Simulation summary

| Formula | Space group | Case | Functional | Remark | Result | experiment |
|---|---|---|---|---|---|---|
| FeAu3 | Pm-3m | - | EAM (force field) | not the ground state | lowest ω$_{opt}$(Γ) (< 0 if imaginary) 89.14 cm⁻¹ | - |
| S3 Sb4 Se3 | P2/m, monoclinic | - | PBE+D3(BJ) | - | mean atomic volume 25.5 Å³/atom | - |
| Co1 Mg1 O2 | Cm, monoclinic | - | GGA-PBE | - | E$_{f}$ -1.67 eV atom⁻¹ | - |
| Ge2 Ni5 Ru3 Si2 | P3m1, trigonal | - | r2SCAN meta-GGA | - | electronic density of states near the Fermi level (within about 0.4 eV) 0.604 states/eV per atom | - |
| Hf2 In2 O7 | C2/m, monoclinic | using the In$_{2}$Ge$_{2}$O$_{7}$ cell parameters | HSE06@PBE | - | computed band gap E$_{g}$ 3.83 eV | - |
| Bi1 O6 Sr2 Ta1 | P4/mmm, tetragonal | - | LAK | doubtful: it includes the strain energy of another functional's geometry | E$_{f}$ -2.57 eV atom⁻¹ | - |
| Ca1 F4 Pb1 | R-3m, rhombohedral | +2% (0001) biaxial strain, out-of-plane dimension fixed | PET-MAD-S 1.6 (machine-learned potential) | - | strain energy 6.323 meV/atom; average in-plane stress (tensile positive) 3.139 GPa | - |
| Ge1 Pt1 Ru1 Si1 | Pmc2$_{1}$, orthorhombic | - | GGA-PBE | - | mass per unit volume 10.88 g/cc; average nearest-neighbor distance 2.446 Å; a-axis length 3.233 Å; lattice parameter b 6.512 Å; cell parameter along the c axis 5.756 Å; mean distance between the ruthenium site and the 10 closest atoms 2.686 Å | - |
| Heusler Ni$_{2}$MnIn | - | - | GGA-PBE | - | a-axis length 6.051 Å; mass per unit volume 8.610 g/cc; average nearest-neighbor distance 2.620 Å; shortest In–neighbor distance in the first coordination shell 2.620 Å; maximum distance from In to its first-shell neighbors 2.620 Å | a = 6.075 Å (diffraction) |
| Br1 Cs1 F1 | I4/mmm, tetragonal | - | GGA-PBE | doubtful | hole conductivity effective mass (directional harmonic mean) 2.932 m_e | - |
| AuGaSe2 | P3m1 | - | PBE+D3(BJ) | - | electronic density of states near the Fermi level (within about 0.2 eV) 0.370 states/eV per atom; Fermi-surface average of v$_{F}$ 2.629 10⁵ m/s | - |
| La1 Nd1 O3 | P3m1, trigonal | - | MACE-MPA-0 (machine-learned potential) | - | lowest ω$_{opt}$(Γ) (< 0 if imaginary) 96.38 cm⁻¹ | - |